{"compound": "VSeO₄", "space_group": "P2₁/c", "method": "PBE+U", "atomic volume [Å³/atom]": 13}
{"compound": "BaZrNi10", "space_group": "P6/mmm", "system": "+1% biaxial strain in the (0001) plane", "method": "CHGNet 0.3.0 (machine-learned potential)", "atomic volume [Å³/atom]": 14}
{"compound": "GaB₅N₄P₂", "space_group": "Amm2", "method": "PBE+D3(BJ)", "atomic volume [Å³/atom]": 12}
{"compound": "TaReS₂Se₂", "space_group": "P-6m2", "method": "PBE+D3(BJ)", "atomic volume [Å³/atom]": 19}
{"compound": "Pb₂Nb₂O₇ pyrochlore", "method": "PET-MAD-S 1.6 (machine-learned potential)", "atomic volume [Å³/atom]": 14}
{"compound": "SnAl3", "space_group": "Cmmm", "method": "PET-OMat-S (machine-learned potential)", "atomic volume [Å³/atom]": 20}
{"compound": "LaNbO₄", "space_group": "P-4m2", "method": "SevenNet-l3i5 (machine-learned potential)", "atomic volume [Å³/atom]": 13, "expt.": "LaNbO4 (C2/c): volume 13.95 Å³/atom (diffraction)"}
{"compound": "GaAlSb₂", "space_group": "C2/m", "system": "biaxially strained by +2% in the (001) plane", "method": "r2SCAN", "atomic volume [Å³/atom]": 24}
{"compound": "PtNi₃Si₄", "space_group": "Pm", "method": "PET-MAD-S 1.6 (machine-learned potential)", "atomic volume [Å³/atom]": 13}
{"compound": "SnGe₅", "space_group": "C2/m", "system": "biaxially strained by +0.5% in the (001) plane", "method": "PBE", "atomic volume [Å³/atom]": 26}
{"compound": "HfTiO4", "space_group": "P21212", "method": "LDA", "atomic volume [Å³/atom]": 11}
{"compound": "PtAs₂", "space_group": "P-3m1", "system": "C2/m before relaxation", "method": "rev-vdW-DF2", "atomic volume [Å³/atom]": 19, "expt.": "PtAs2 (Pa-3): volume 17.70 Å³/atom (diffraction)"}